| Compound | Space group | Case | Method | Remark | Result | expt. |
|---|---|---|---|---|---|---|
| gamma-LiAlO$_{2}$ | - | biaxial ε$_{∥}$ = -0.8%, (001) plane | rigid-ion Morse (force field) | - | cell volume per atom 10 Å³/atom | unstrained LiAlO2 (P41212): volume = 10.52 Å³/atom (diffraction) |
| HNiS$_{2}$ | Cmcm, No. 63 | in the HFeS$_{2}$ lattice | GGA-PBEsol | - | mean density of states in a window of roughly ±0.2 eV centred on E$_{F}$ 0.390 states/eV per atom | - |
| wurtzite GaN | P6$_{3}$mc, No. 186 | - | PET-OMAD-S (machine-learned potential) | - | G$_{H}$ 102.4 GPa; Young's modulus (Voigt–Reuss–Hill average) 258.8 GPa; second-order elastic constant C$_{11}$ 333.5 GPa; second-order elastic constant C$_{12}$ 130.2 GPa; second-order elastic constant C$_{13}$ 86.34 GPa; second-order elastic constant C$_{33}$ 366.9 GPa | shear modulus = 118 GPa, Young's modulus = 308 GPa (single crystal), C11 = 390 GPa (298 K), C12 = 145 GPa (298 K), C13 = 106 GPa (wurtzite), C33 = 398 GPa (single crystal, 300 K) |
| ordered Ge$_{1.5}$Si$_{1.5}$N$_{4}$ | Cc, No. 9 | - | DFT-LDA | doubtful: it includes the strain energy of another functional's geometry | heat of formation -0.8 eV/atom | - |
| OsRu$_{3}$P$_{8}$ | C2/m, No. 12 | - | GGA-PBEsol | - | cell length a 10.20 Å; lattice parameter b 5.750 Å; unit-cell parameter c 5.874 Å; density 7.145 g/cm3; mean nearest-neighbour distance 2.272 Å; conventional unit cell angle β 90.03 degrees | - |
| PdNi$_{3}$ | P4/mmm, No. 123 | uniaxial strain ε = -3.6% along [110] | GGA-PBE | - | cell length a 2.585 Å; unit-cell parameter c 14.41 Å; density 9.755 g/cm3; mean nearest-neighbour distance 2.497 Å; distance from nickel to the closest atom in its first coordination shell 2.442 Å; maximum first-shell bond length around nickel 2.688 Å | - |
| InAl7P5As3 | Cm | - | vdW-DF-C09 | - | electron effective mass 0.34 m_e | - |
| EuTiGe$_{3}$O$_{9}$ | P$\bar{6}$c2, No. 188 | - | PBE+U | - | heat of formation -2.6 eV/atom | - |
| Ru$_{4}$Ir | P$\bar{3}$m1, No. 164 | uniaxial strain ε = -0.5% along [0001] | CHGNet 0.3.0 (machine-learned potential) | - | cell volume per atom 14 Å³/atom | - |
| ScYAlN$_{3}$ | P3m1, No. 156 | - | r²SCAN | - | calculated band gap 2.6 eV | - |
| LT-TiPtGe | - | - | HSE | - | calculated band gap 1.7 eV | - |
| h-TiAl$_{2}$ | - | biaxial ε$_{∥}$ = -2.4%, (001) plane | GGA-PBE | - | mean density of states in a window of roughly ±0.2 eV centred on E$_{F}$ 0.417 states/eV per atom; total energy per atom referenced to zero strain 12.95 meV/atom; mean in-plane stress σ$_{∥}$ (positive = tensile) -5.667 GPa | - |
| Li$_{6}$SbBi | R$\bar{3}$m, No. 166 | - | GGA-PBEsol | - | electron effective mass 0.33 m_e | - |
| NbTi | Pm-3m | - | MACE-MPA-0 (machine-learned potential) | - | cell volume per atom 18 Å³/atom | - |
| Mg$_{3}$CdZn$_{2}$Se$_{6}$ | P3m1, No. 156 | - | HSE06@PBE | - | calculated E$_{g}$ (direct) 2.053 eV | - |
| LuTaO4 | P-4m2 | - | GGA-PBEsol | - | heat of formation -3.2 eV/atom | - |